First-principles data

the Ti-Nb-Mo compound Ti4Nb2Mo (P-1, triclinic) was studied in r2SCAN, where its mean atomic volume equals 17 Å³ per atom. the Lu-Pd-Pb compound Lu2Pd2Pb (P4/mbm, tetragonal) was studied in r2SCAN, where its mean atomic volume equals 21 Å³ per atom. Experiment gives Lu2Pd2Pb (P4/mbm) a volume of 21.07 Å³/atom (diffraction). the Y-Pd-Cu-Al compound YPd2CuAl4 (R-3m, rhombohedral) was studied in r2SCAN, where its mean atomic volume equals 17 Å³ per atom. Within r2SCAN, the La-Au-Sn compound La4Au3Sn (Pmm2, orthorhombic) is found to have a mean atomic volume of 29 Å³ per atom. Within r2SCAN, the protactinium rhodium hydride PaRh3H (Pm-3m, cubic) is found to have a mean atomic volume of 13 Å³ per atom. Within r2SCAN+rVV10, AgYP2S6 (P-31c, trigonal) is found to have a mean atomic volume of 22 Å³ per atom. the cesium potassium copper phosphide CsK2Cu3P2 (R-3m, rhombohedral) was studied in r2SCAN+rVV10, where its mean atomic volume equals 24 Å³ per atom. Sc2Mg2Cu2AuZn (P-4m2) was studied in r2SCAN, where its mean atomic volume equals 17 Å³ per atom. Within r2SCAN, Pb2MgReO6 (Fm-3m) is found to have a mean atomic volume of 13 Å³ per atom. Within r2SCAN+U+rVV10, K2Cu(C2O4)2·4H2O (P21/c, monoclinic) is found to have a mean atomic volume of 10 Å³ per atom. LiPuVF6 (P-31c) was studied in r2SCAN+U, where its mean atomic volume equals 13 Å³ per atom. the barium silver uranium sulfide BaAg2U2S7 (I4/mmm, tetragonal) was studied in r2SCAN+rVV10, where its mean atomic volume equals 24 Å³ per atom.